First-principles data

[vdW-DF-C09] lead zirconium titanium oxide Pb₂ZrTiO₆ (space group P4mm, no. 99): mean atomic volume = 13.5 Å³ per atom
[PET-OMat-S (machine-learned potential)] chromium titanium tungsten nitride CrTiWN₃ (space group P3m1, no. 156): mean atomic volume = 9.5 Å³ per atom
[DFT-HSE06] Sc2GaAlO6 (space group P-6m2), -3.6% biaxial strain in the (0001) plane, other dimensions held: calculated direct gap E_g,dir = 5.665 eV
[DFT-PBEsol] yttrium scandium indium nitride YSc₂In₂N₅ (space group R3m, no. 160), uniaxial strain ∥ [11̄00]: +0.75%: calculated direct gap E_g,dir = 1.061 eV
[DFT-r2SCAN] InGa₃AlSbAs₄ (space group Cm, no. 8): ρ_calc = 5.107 g cm⁻³, average nearest-neighbor distance = 2.490 Å, lattice parameter along the a axis = 21.49 Å, unit cell dimension b = 4.139 Å, c-axis lattice parameter = 5.868 Å, lattice angle β of the conventional cell = 105.8 deg
[DFT-PBE] magnesium cadmium sulfide MgCdS₂ (space group R3̄m, no. 166), uniaxial strain ∥ [112̄0]: -0.8%: lattice parameter along the a axis = 3.796 Å, c-axis lattice parameter = 18.65 Å, ρ_calc = 4.322 g cm⁻³, average nearest-neighbor distance = 2.653 Å, minimum first-shell distance around Cd = 2.729 Å, maximum first-shell bond length around cadmium = 2.740 Å
[DFT-PBEsol] V₂CP (space group P4/mmm, no. 123): D(E) averaged from about 0.2 eV below to about 0.2 eV above E_F = 0.751 states/eV per atom, average v_F = 4.190 10⁵ m/s
[DFT-PBEsol] TiSiO4 (space group P2), -3% biaxial strain in the (100) plane: calculated E_g = 4.05 eV
[PBEsol+U] lanthanum iron aluminum oxide La₂FeAlO₆ (space group Fm3̄m, no. 225), under an applied pressure of 5 GPa: net magnetic moment μ = 0.50 μ_B/atom
[DFT-PBEsol] Bi3SbSe3Te3 (space group Cm) (remark: doubtful: the gap is so narrow that the bands may be crossed or inverted): calculated direct gap E_g,dir = 0.048 eV
[DFT-r2SCAN] petedunnite (CaZnSi2O6) (space group C2/c): minimum first-shell distance around O = 1.591 Å, maximum first-shell bond length around oxygen = 1.687 Å
[PW91] rock-salt InN (space group Fm-3m): mean atomic volume = 13.0 Å³ per atom [lab value: InN (P63mc): volume = 15.39 Å³/atom (diffraction)]
[DFT-PBE] WMoS₃Se (space group Cm, no. 8), under +6.75% shear between [001] and [010]: calculated E_g = 0.95 eV
[DFT-PBEsol] Tl₃Br₂I (space group P6̄m2, no. 187), uniaxial strain ∥ [0001]: +1%, transverse dimensions constant (remark: without LO-TO splitting): highest Γ-point phonon frequency = 109 cm⁻¹
[PBE+D3(BJ)] GeF₄ (space group I4/mmm, no. 139), under an applied pressure of 2 GPa: electron effective mass = 0.68 m_0
[DFT-PBEsol] Ni4InGaSn2 (space group Pmmm): D(E) averaged from about 0.2 eV below to about 0.2 eV above E_F = 0.331 states/eV per atom
[DFT-PBE] cesium rubidium bromide Cs₂RbBr₃ (space group I4/mmm, no. 139): ρ_calc = 3.393 g cm⁻³, average nearest-neighbor distance = 3.581 Å, lattice parameter along the a axis = 5.152 Å, c-axis lattice parameter = 21.79 Å, ⟨d⟩ from the Br site to its 6 NNs = 3.640 Å
[PBE+U] MnI₃O₉ (space group P2₁, no. 4): mean atomic volume = 15.8 Å³ per atom
[revTPSS] ruthenium cobalt silicide RuCo₃Si₈ (space group R3̄m, no. 166): D(E) averaged from about 0.4 eV below to about 0.4 eV above E_F = 0.340 states/eV per atom
[PET-OMAD-S (machine-learned potential)] Li₄SrSe₂I₂ (space group P4/mmm, no. 123), uniaxial strain ∥ [110]: +2%: elastic strain energy = 1.403 meV atom⁻¹, σ (uniaxial, tension positive) = 0.843 GPa
[rev-vdW-DF2] orthorhombic GeS, (100) biaxial strain, ε = +1.2%: maximum first-shell bond length around sulfur = 2.478 Å, out-of-plane strain ε_⊥ for the (100) orientation = -0.512 %
[DFT-PBE] Cd₅Se₂Te₃ (space group R3m, no. 160), under +1.12% shear between [11̄00] and [112̄0]: elastic strain energy = 0.203 meV atom⁻¹, shearing stress = 0.177 GPa
[PW91] Ti3VSi4 (space group Pmmm), +2.4% uniaxial strain along [100]: D(E) averaged from about 0.2 eV below to about 0.2 eV above E_F = 0.679 states/eV per atom
[DFT-PBEsol] Ni4SiGe3 (space group Pm), -0.8% biaxial strain in the (100) plane: D(E) averaged from about 0.2 eV below to about 0.2 eV above E_F = 0.288 states/eV per atom, elastic strain energy = 0.918 meV atom⁻¹, mean in-plane normal stress in the tension-positive convention = -1.137 GPa
[DFT-PBE] cesium lead tin chloride Cs₂PbSnCl₆ (space group P4/mmm, no. 123): electron effective mass = 0.20 m_0
[MACE-MPA-0 (machine-learned potential)] MnCoPtPd (space group Pmmm): mean atomic volume = 14.1 Å³ per atom
[GW (G₀W₀@PBE)] B2 KCl (space group Pm-3m): calculated direct gap E_g,dir = 8.080 eV [lab value: KCl (rock salt, Fm-3m): band gap = 8.7 eV (mostly low-temperature values)]
[r2SCAN+rVV10] chromium fluoride CrF₂ (space group P2₁/c, no. 14) (remark: without LO-TO splitting): highest Γ-point phonon frequency = 522 cm⁻¹
[DFT (LDA)] chromium oxide CrO₃ (space group Ama2, no. 40), (010) biaxial strain, ε = -0.8% (remark: doubtful): electron effective mass = 5.25 m_0
[DFT-PBE] indium phosphide InP (space group P6₃mc, no. 186), keeping the InAs lattice: lowest ω_opt(Γ) (< 0 if imaginary) = 56.37 cm⁻¹
[rev-vdW-DF2] TaMo₃S₄Se₄ (space group P3m1, no. 156), (0001) biaxial strain, ε = +1%: calculated E_g = 0.00 eV
[SCAN] Al2NP (space group P3m1), -1.2% biaxial strain in the (10-10) plane: elastic strain energy = 3.620 meV atom⁻¹, mean in-plane normal stress in the tension-positive convention = -3.244 GPa